DFT results

compound	symmetry	case	method	remark	result	measured
monoclinic CdBeSe2	#8	under an applied pressure of 1 GPa	DD-PBE0	-	calculated smallest direct gap 2.587 eV	-
orthorhombic Sc2SSe2	#71	+3% biaxial (001) strain at constant perpendicular cell length	r2SCAN meta-GGA	-	calculated smallest direct gap 1.564 eV	-
trigonal SrGeSO6	#149	-	DSH	-	calculated smallest direct gap 7.851 eV	-
monoclinic ordered MgS0.75Te0.25	#8	-	r2SCAN meta-GGA	-	calculated smallest direct gap 2.546 eV	-
BiAlO3	Cm	-	r2SCANh+SOC	-	calculated smallest direct gap 3.412 eV	-
h-boron nitride	#194	shear strain of +4.5% between the [1-100] and [0001] directions	HSE06 hybrid DFT	-	calculated smallest direct gap 5.814 eV	BN (hexagonal (layered), P63/mmc): smallest direct gap 6.42 eV (film, 300 K, photocurrent excitation spectroscopy)
cubic NaCs2AsBr6	#225	keeping the Cs2NaInBr6 lattice	WC	-	calculated smallest direct gap 2.656 eV	-
orthorhombic GaCuSeTe	#24	+2.4% biaxial (100) strain at constant perpendicular cell length	HSE06 hybrid DFT	-	calculated smallest direct gap 1.028 eV; energy relative to the unstrained cell 9.674 meV/atom; mean in-plane stress, positive in tension 2.710 GPa	GaCuSeTe (I-42d): band gap 1.5 eV (film, optical transmittance and reflectance)
monoclinic calcium pyrovanadate	#12	-	PBEsol0	-	calculated smallest direct gap 5.681 eV	Ca2V2O7 (P-1): band gap 2.67 eV (powder, UV-visible absorption edge)
scheelite-type SrMoO4	I41/a	+1.5% biaxial strain in the (001) plane, other dimensions held	sX-LDA	-	calculated smallest direct gap 5.042 eV	-
tetragonal Al4GaN2P3	#119	-0.8% (001) biaxial strain	r2SCAN meta-GGA	doubtful: the gap is so narrow that the bands may be crossed or inverted	calculated smallest direct gap 0.136 eV	-
rhombohedral Pb5SSeTe3	#160	-	MS1	-	calculated smallest direct gap 0.712 eV	-
rhombohedral HfSnO3	#160	-3% (0001) biaxial strain	HSE06 hybrid DFT	-	calculated smallest direct gap 3.738 eV	-
cubic ordered MgTe0.25Se0.75	#221	+2% biaxial (111) strain at constant perpendicular cell length	HSE06 hybrid DFT	-	calculated smallest direct gap 1.825 eV; energy relative to the unstrained cell 7.836 meV/atom; mean in-plane stress, positive in tension 2.742 GPa	-
RbCaAuS2	Cmme	-	DFT (PBEsol)	-	calculated smallest direct gap 2.322 eV	-
tetragonal NaLaOTe	#129	keeping the LaNaOSe lattice	BLYP	-	calculated smallest direct gap 2.688 eV	-
beta-SrCN2	R-3m	-	HSE06 hybrid DFT	-	calculated smallest direct gap 5.363 eV	-
orthorhombic BiN2F5	#71	shear strain of +3.6% between the [010] and [100] directions	HSE06+D3(BJ)	-	calculated smallest direct gap 4.852 eV; energy relative to the unstrained cell 0.418 meV/atom; shear stress 0.203 GPa	-
rhombohedral BiSr2SbO6	#148	under an applied pressure of 2 GPa	DFT (PBEsol)	-	calculated smallest direct gap 2.877 eV	-
tetragonal TiCaN2	#122	-	DD-RSH-CAM	-	calculated smallest direct gap 4.331 eV	-
Pb5SSe3Te	I4mm	-	HISS	-	calculated smallest direct gap 0.910 eV	-
PbBi2HfO6	R3	-	DFT (PBEsol)	-	calculated smallest direct gap 2.431 eV	-
monoclinic BiLuO4	#15	-	HSE06 hybrid DFT	-	calculated smallest direct gap 2.109 eV	-
1T-hafnium(IV) sulfide	-	uniaxial strain ε = -4.5% along [11-20]	SOGGA11-X	-	calculated smallest direct gap 4.151 eV	-